DFT results

In the lab, Nb3Sn (Pm-3n) shows a volume of 18.42 Å³/atom (diffraction). When A15 triniobium tin (Pm-3n) is calculated with GGA-PBEsol, the mean atomic volume is 18.2 Å³ per atom. Experimentally, CdCl2 (hexagonal, R-3m) has a density of 4.047 g/cm³ (298 K). We ran GGA-PBEsol on cadmium chloride (Pnnm) and found that its calculated density is 4.157 g cm⁻³, its average nearest-neighbor distance ⟨d_NN⟩ is 2.597 Å, its a is 5.975 Å, its b-axis length is 6.321 Å, its unit cell dimension c is 3.878 Å and its average of the 6 shortest interatomic distances from the Cd site is 2.624 Å. When TiRuRhAl (P4mm) is calculated with r²SCAN, the calculated density is 8.306 g cm⁻³, the average nearest-neighbor distance ⟨d_NN⟩ is 2.609 Å, the a is 3.051 Å, the unit cell dimension c is 5.989 Å and the average of the 14 shortest interatomic distances from the Ti site is 2.803 Å. When calcite-type ScBO3 (R-3c) (at 1.5 GPa) is calculated with r²SCAN, the electron effective mass is 1.46 m₀. Measurements on GaSb (F-43m) find a = 6.09 Å (single crystal, 300 K) and a density of 5.6137 g/cm³ (single crystal, 298 K). When zinc-blende GaSb (F-43m) is calculated with GGA-PBEsol, the a is 6.108 Å, the calculated density is 5.581 g cm⁻³, the average nearest-neighbor distance ⟨d_NN⟩ is 2.645 Å, the min. Sb–1NN distance is 2.645 Å and the d_max from Sb to its first coordination shell is 2.645 Å. When Zr3TiC4 (Pm-3m) is calculated with GGA-PBEsol, the heat of formation is -0.86 eV/atom. In the lab, Be (P63/mmc) shows a resistivity of 3.21 μΩ cm (in the basal plane, 293 K, critical evaluation of published data), a resistivity of 3.58 μΩ cm (hexagonal, single crystal, along c, 273 K) and an electron–phonon coupling constant of 0.23 (by McMillan's formula, from Tc and Debye temperature, mu* = 0.1). When beryllium (P63/mmc) is calculated with GGA-PBEsol (remark: doubtful), the basal-plane resistivity due to electron-phonon scattering at 300 K is 3.201 μΩ cm, the e-ph resistivity at 300 K (I ∥ c) is 4.203 μΩ cm and the e-ph coupling constant is 0.170. When IrAg (P-6m2) (keeping the IrCu lattice) is calculated with r²SCAN, the resistivity–mean free path product in the basal plane is 6.076 10⁻¹⁶ Ω m² and the ρ_0 × λ (∥ c) is 5.848 10⁻¹⁶ Ω m².